We ran PET-OMat-S (machine-learned potential) on cubic NbCo3Te4 (#215) (remark: without LO-TO splitting) and found that its highest optical phonon frequency at Γ is 242 cm⁻¹.

We ran LAK on Mn12Si5 (R32) (remark: doubtful: it includes the strain energy of another functional's geometry) and found that its formation enthalpy is -0.1 eV atom⁻¹.

We ran PET-OMat-S (machine-learned potential) on rhombohedral Rb3VSeTe3 (#160) (on the lattice of Rb3NbSeTe3) and found that its isotropic shear modulus μ (Hill approximation) is 5.50 GPa, its Young's modulus E in the Hill approximation is 13.80 GPa, its single-crystal elastic constant C11 is 15.65 GPa, its single-crystal elastic constant C12 is 4.32 GPa, its single-crystal elastic constant C13 is 6.53 GPa and its single-crystal elastic constant C33 is 19.07 GPa.

When orthorhombic C5H6IN3O2 (#19) is calculated with r²SCAN+D3(BJ), the unit-cell parameter a is 6.717 Å, the b lattice parameter is 8.968 Å, the lattice constant c is 13.62 Å, the crystal density is 2.163 g/cm³, the average nearest-neighbor distance ⟨dNN⟩ is 1.202 Å and the shortest center-to-vertex distance in the O coordination polyhedron is 1.228 Å. In experiments on it, a = 6.702, b = 9.243, c = 13.476 Å (173 K, diffraction, on the paper's own axes).

When Y2Co5P2 (P4/mmm) is calculated with PBEsol+SOC, the magnetization M is 0.1 μB per atom.

We ran r²SCAN on Ba2ZnO3 (P-3m1) and found that its direction-averaged hole mass mh (harmonic mean) is 0.985 m_e.

We ran rev-vdW-DF2 on orthorhombic InCl3 (#71) (at 2 GPa) and found that its crystal density is 3.851 g/cm³, its average nearest-neighbor distance ⟨dNN⟩ is 2.525 Å and its average distance from the In site to its 4 nearest neighbors is 2.523 Å. Measurements on InCl3 (C2/m) at ambient pressure find a density of 3.45 g/cm³.

When rhombohedral Mg5Mn2Se3Te4 (#160) is calculated with GGA-PBEsol, the magnetization M is 0.7 μB per atom.

We ran r²SCAN on trigonal W2C (#162) and found that its cell volume per atom is 13 Å³/atom.

When tetragonal WCrO6 (#129) is calculated with PET-OMAD-S (machine-learned potential), the isotropic shear modulus μ (Hill approximation) is 46.24 GPa, the Young's modulus E in the Hill approximation is 108.8 GPa, the single-crystal elastic constant C11 is 231.9 GPa, the single-crystal elastic constant C12 is 94.49 GPa, the single-crystal elastic constant C13 is 35.74 GPa and the single-crystal elastic constant C33 is 22.78 GPa.

When tetragonal HfZr4MoSi4 (#83) is calculated with GGA-PBEsol, the cell volume per atom is 17 Å³/atom.

When tetragonal Mn2Hf2CSi2 (#139) is calculated with HSE (remark: doubtful; without LO-TO splitting), the highest optical phonon frequency at Γ is 744 cm⁻¹.